According to LMBJ, dipotassium diselenide (P6̄2m, no. 189) has a calculated largest gap near E_F of 1.832 eV and a calculated occupied-unoccupied gap of 1.832 eV. According to DFT-r2SCAN, the point defect Cd_Mg (next to 10 Mg) in CaMg₁₁Pd (C2/m, no. 12) (Cd doping level: 4.55%) has a mean density of states in a window of roughly ±0.4 eV centred on E_F of 0.446 states/eV per atom. At the SevenNet-0 (machine-learned potential) level, Ti2NbGe2 (P4/mbm) shows a volume of 16.5 Å^3/atom. At the r2SCAN+SOC level, a neutral Ti vacancy (site 3 of 4) in Ti8Ru3Pd (P4/mmm) (48-atom cell) shows a mean density of states in a window of roughly ±0.4 eV centred on E_F of 0.871 states/eV per atom. At the MGGAC level, the point defect v_Ca (q = 0) in calcium silicon nitride (I4̄2d, no. 122) (64 atoms per supercell) shows a calculated largest gap near E_F of 4.602 eV and a calculated occupied-unoccupied gap of 0.000 eV. When undoped CaSiN2 (orthorhombic, Pbca) is measured, the optical gap is 4.16 eV (approximate value, diffuse reflection spectrum). At the DFT (LDA) level, the (100) surface of CaAg2Ge2 (I4/mmm) (8.6 Å film) (remark: doubtful: it includes the strain energy of another functional's geometry) shows a surface energy per unit area of 1.08 J/m2. According to HSEsol, Ba₄TiRu₃O₁₂ (R3̄m, no. 166) has a maximum site-projected spin moment of 1.233 μ_B. According to DFT-PBEsol, hexagonal lithium iodide has a mean high-frequency relative permittivity of 3.289, a n_∞ (orientational average) of 1.814 and a n_e − n_o of 0.013. In experiments on LiI (Fm-3m), the refractive index is 1.955 (at 589.3 nm). In experiments on LiI (phase not stated), the electronic permittivity is 3.8 (from n squared). According to DFT-HSE06, the (11-20) surface of La2YSc (R3m) (7.0 Å film) has a work function of 2.84 eV. At the DFT-r2SCAN level, the (100) surface of Ag5Sn (Cmmm) (8.4 Å film) shows a work function of 4.25 eV. At the DFT (LDA) level, the (100) surface plane of Ba₂ZnBi₂ (Cmc2₁, no. 36) (9.7 Å slab) (remark: doubtful: it includes the strain energy of another functional's geometry) shows a surface energy per unit area of 0.66 J/m2. According to DFT-HSE06, ZrTaC₂ (Pmmn, no. 59) has a calculated electronic band gap of 0.00 eV. According to PET-MAD-S 1.6 (machine-learned potential), Hf2Ta5NbC8 (R3m) has a polycrystalline shear modulus in the Voigt-Reuss-Hill approximation of 151.2 GPa, a Young's modulus (Voigt–Reuss–Hill average) of 377.4 GPa, an elastic stiffness constant C11 of 447.3 GPa, an elastic stiffness constant C12 of 133.8 GPa, an elastic stiffness constant C13 of 176.9 GPa and an elastic stiffness constant C33 of 378.5 GPa. According to DFT-HSE06, the (100) surface plane of WAg (Cmme, no. 67) (4.7 Å slab) (remark: doubtful: it includes the strain energy of another functional's geometry) has a surface energy per unit area of 1.72 J/m2. According to HSE06+D3, a nanosheet of GaAlSeS (P3m1, no. 156) (1-layer-thick film) has a calculated min. direct gap of 3.488 eV and a harmonic average of the effective mass of holes over crystal directions of 0.268 m_0. According to DFT-PBEsol, Au₆Cu₅ (Immm, no. 71) has a bulk modulus B of 153 GPa.